rhombohedral InLu₃S₆ (space group R3, no. 146) was studied in DFT-r2SCAN (remark: without LO-TO splitting), where its highest zone-center phonon frequency equals 339 cm-1.

monoclinic BiSbTe₅ (space group Cm, no. 8) (-1% uniaxial strain along [010]) was studied in r²SCAN+D3(BJ) (remark: without LO-TO splitting), where its highest zone-center phonon frequency equals 179 cm-1.

rhombohedral CaGeIn₄Se₈ (space group R3m, no. 160) (on the lattice of CaGeIn4S8) was studied in DFT-PBEsol (remark: doubtful: a control may not isolate what it is meant to, or may not be quite as described; without LO-TO splitting), where its highest zone-center phonon frequency equals 255 cm-1.

Within DFT-PBEsol, monoclinic ordered In₀.₇₅Ga₀.₂₅P₀.₅Sb₀.₅ (space group C2, no. 5) (remark: without LO-TO splitting) is found to have a highest zone-center phonon frequency of 332 cm-1.

Within r²SCAN+D3(BJ), rhombohedral ordered Sc₀.₄In₀.₄Al₀.₂N (space group R3m, no. 160) (remark: without LO-TO splitting) is found to have a highest zone-center phonon frequency of 688 cm-1.

monoclinic CaH₄O₂Br₂ (space group C2/m, no. 12) was studied in MACE-MPA-0+D3(BJ) (machine-learned potential) (remark: without LO-TO splitting), where its highest zone-center phonon frequency equals 3451 cm-1.

Within DFT-r2SCAN, trigonal LaLiSTe (space group P3m1, no. 156) (remark: without LO-TO splitting) is found to have a highest zone-center phonon frequency of 360 cm-1.

Within SevenNet-0 (machine-learned potential), trigonal RuMo₂TiN₄ (space group P3̄m1, no. 164) (remark: without LO-TO splitting) is found to have a highest zone-center phonon frequency of 669 cm-1.

Ga4As3Sb (space group Amm2) was studied in DFT-r2SCAN (remark: without LO-TO splitting), where its highest zone-center phonon frequency equals 259 cm-1.

Within DFT-PBEsol, rhombohedral ordered SnS₀.₄Se₀.₄Te₀.₂ (space group R3m, no. 160) (+1.2% biaxial strain in the (10-10) plane) (remark: without LO-TO splitting) is found to have a highest zone-center phonon frequency of 209 cm-1.

chalcopyrite silver aluminum selenide was studied in DFT-HSE06 (remark: without LO-TO splitting), where its highest zone-center phonon frequency equals 363 cm-1.

As measured, unstrained GaAs (F-43m) has a highest zone-centre phonon of 268.2 cm⁻¹ (far-infrared ellipsometry). tetragonal GaAs (gallium arsenide) (space group P4₂/mnm, no. 136) (+3.6% biaxial strain in the (001) plane, other dimensions held) was studied in GFN1-xTB (tight binding) (remark: without LO-TO splitting), where its highest zone-center phonon frequency equals 204 cm-1.

rhombohedral AlB₄N₅ (space group R3m, no. 160) (-1% biaxial strain in the (0001) plane) was studied in DFT-r2SCAN (remark: without LO-TO splitting), where its highest zone-center phonon frequency equals 1273 cm-1.

hexagonal ordered Ga₀.₅Al₀.₅S (space group P6̄m2, no. 187) was studied in r²SCAN+D3(BJ) (remark: without LO-TO splitting), where its highest zone-center phonon frequency equals 503 cm-1.

tetragonal Ir₂RuW (space group I4̄m2, no. 119) (on the lattice of WRuNi2) was studied in PET-OMat-S (machine-learned potential) (remark: without LO-TO splitting), where its highest zone-center phonon frequency equals 250 cm-1.

Within DFT (LDA), CaSnSe2 (space group R-3m) (remark: without LO-TO splitting) is found to have a highest zone-center phonon frequency of 210 cm-1.

orthorhombic SnTaV₂ (space group Cmcm, no. 63) was studied in MACE-MPA-0 (machine-learned potential) (remark: without LO-TO splitting), where its highest zone-center phonon frequency equals 245 cm-1.

In experiments on unstrained HfSiO4 (I41/amd), the highest zone-centre phonon is 1018 cm⁻¹ (Raman spectroscopy). tetragonal HfSiO₄ (hafnium silicate) (space group I4₁/amd, no. 141) (+4.5% shear strain between [110] and [001]) was studied in DFT-PBEsol (remark: without LO-TO splitting), where its highest zone-center phonon frequency equals 1020 cm-1.

Within DFT-PBEsol, tetragonal Hf₃GeO₈ (space group I4̄2m, no. 121) (remark: without LO-TO splitting) is found to have a highest zone-center phonon frequency of 742 cm-1.

Within DFT-r2SCAN, Y2ZnGeO6 (space group R-3) (remark: without LO-TO splitting) is found to have a highest zone-center phonon frequency of 718 cm-1.

Within DFT-PBEsol, trigonal Pb₂In₇ (space group P3̄1m, no. 162) (remark: without LO-TO splitting) is found to have a highest zone-center phonon frequency of 108 cm-1.

Within PET-OMat-S (machine-learned potential), cubic In₂Pt₆N (space group Fm3̄m, no. 225) (remark: without LO-TO splitting) is found to have a highest zone-center phonon frequency of 350 cm-1.

orthorhombic CuRuY (space group Imma, no. 74) (+1% biaxial strain in the (001) plane) was studied in DFT-PBEsol (remark: without LO-TO splitting), where its highest zone-center phonon frequency equals 261 cm-1.

trigonal Ba₂TeCl₂ (space group P3̄m1, no. 164) was studied in DFT (LDA) (remark: without LO-TO splitting), where its highest zone-center phonon frequency equals 183 cm-1.

rhombohedral Cu₃Rh₂ (space group R3̄m, no. 166) (+1% biaxial strain in the (0001) plane) was studied in PET-MAD-S 1.6 (machine-learned potential) (remark: without LO-TO splitting), where its highest zone-center phonon frequency equals 242 cm-1.

Au2ZnSnSTe3 (space group Cm) was studied in DFT-PBEsol (remark: without LO-TO splitting), where its highest zone-center phonon frequency equals 269 cm-1.

Within PBEsol+D3(BJ), cubic ordered RbCl₀.₂₅Br₀.₇₅ (space group Pm3̄m, no. 221) (-1.2% uniaxial strain along [110]) (remark: without LO-TO splitting) is found to have a highest zone-center phonon frequency of 116 cm-1.

rhombohedral Cu₂MgBa (space group R3m, no. 160) was studied in SevenNet-l3i5 (machine-learned potential) (remark: without LO-TO splitting), where its highest zone-center phonon frequency equals 232 cm-1.

Within MACE-MPA-0 (machine-learned potential), orthorhombic Zr₂BiNaO₆ (space group Imm2, no. 44) (remark: without LO-TO splitting) is found to have a highest zone-center phonon frequency of 737 cm-1.

tetragonal CdSiN₂ (space group I4̄2d, no. 122) (+1.2% biaxial strain in the (001) plane) was studied in DFT-PBEsol (remark: without LO-TO splitting), where its highest zone-center phonon frequency equals 890 cm-1.

monoclinic InB₃P₂As₂ (space group Cm, no. 8) was studied in PET-OMAD-S (machine-learned potential) (remark: without LO-TO splitting), where its highest zone-center phonon frequency equals 743 cm-1.

tetragonal NaCdPO₄ (sodium cadmium phosphate) (space group I4̄, no. 82) (+3% biaxial strain in the (100) plane) was studied in DFT-PBEsol (remark: without LO-TO splitting), where its highest zone-center phonon frequency equals 988 cm-1.